PBE0-1/3 predicts that Fr2TlGaCl6 (Fm-3m) (fixed Fr2TlInCl6 cell) has a calculated minimum vertical band gap of 5.837 eV.

r2SCAN gives chalcopyrite ZnGeSb2 ((001)-plane biaxial strain: -1.5%) (remark: without LO-TO splitting) a top zone-centre optical mode of 231 cm-1.

SOGGA predicts that ScMgPd6 (P4/mmm) has a cell volume per atom of 15.0 Å3/atom.

PBEsol gives ordered SrZn0.5Cd1.5AlSi (C2) (remark: without LO-TO splitting) a top zone-centre optical mode of 385 cm-1.

PBEsol gives ilmenite nickel titanate (-0.5% uniaxial strain parallel to [0001]) (remark: not the ground state) a magnetic moment per atom of 0.40 μB/atom. Experiment gives unstrained NiTiO3 (R-3) a saturation moment per atom of 0.446 μB (in a saturating field, 1.5 K, pulsed-field magnetisation).

BEEF-vdW gives LaLu2Cu (P4mm) a mean density of states in a window of roughly ±0.2 eV centred on E_F of 1.455 states/eV per atom and a Fermi velocity averaged over the Fermi surface of 2.354 10⁵ m/s.

HSE12 gives Pb3Hg2Se5 (R3m) a calculated bandgap of 1.23 eV.

HSE06 gives hexagonal barium bromide (P-62m) (-1.5% uniaxial strain parallel to [1-100]) a calculated bandgap of 5.02 eV.

PET-MAD-S 1.6 (machine-learned potential) gives Zr3C2 (P-3m1) ((11-20)-plane biaxial strain: +0.75%) a cell volume per atom of 16.2 Å3/atom.

PBEsol predicts that Ca2VO3 (Immm) (+1.6% strain along the [010] axis, no transverse cell relaxation) has a highest phonon frequency at q = 0 for the cell used in the calculation of 485.2 cm-1, a highest spin moment of any atom of 2.118 μ_B, a ΔE vs. the undeformed cell of 2.621 meV atom⁻¹ and a uniaxial stress (+ tensile, − compressive) of 4.287 GPa.

HSE06 predicts that YCuPdIn (F-43m) has a c44 of 25.76 GPa, a Poisson's ratio from the Hill-averaged bulk and shear moduli of 0.376, a polycrystalline longitudinal elastic wave velocity v_l of 4.001 km s⁻¹, a transverse sound velocity v_t of the polycrystalline aggregate of 1.783 km s⁻¹ and a Debye temperature from elastic constants of 224.6 K.

HSEsol predicts that beta-V2O5 (P21/m) (-1.2% uniaxial strain along [100]) has a calculated minimum vertical band gap of 3.110 eV. Experimentally, unstrained V2O5 (Pmmn) has a smallest direct gap of 2.3 eV (powder, diffuse reflectance).

PET-OMAD-S (machine-learned potential) gives ordered ZnS0.25Se0.5Te0.25 (Pmm2) a polycrystalline shear modulus in the Voigt-Reuss-Hill approximation of 27.48 GPa, a Hill-averaged Young's modulus of 71.63 GPa, a highest phonon frequency at q = 0 for the cell used in the calculation of 298.8 cm-1, a Poisson's ratio from the Hill-averaged bulk and shear moduli of 0.303, a polycrystalline longitudinal elastic wave velocity v_l of 4.296 km s⁻¹ and a transverse sound velocity v_t of the polycrystalline aggregate of 2.284 km s⁻¹.

PBEsol gives ordered CuBS0.5Te1.5 (C2) an electron band mass of 0.39 m_e.

PET-OMat-S (machine-learned potential) gives Ti8Mo2CuNi (I4/mmm) a frequency of the lowest Γ-point optical mode (negative values denote imaginary frequencies) of 42.54 cm-1.

rev-vdW-DF2 predicts that Si4C3Ge (Pmm2) (+1% biaxial strain in the (001) plane) has a cell volume per atom of 12.6 Å3/atom.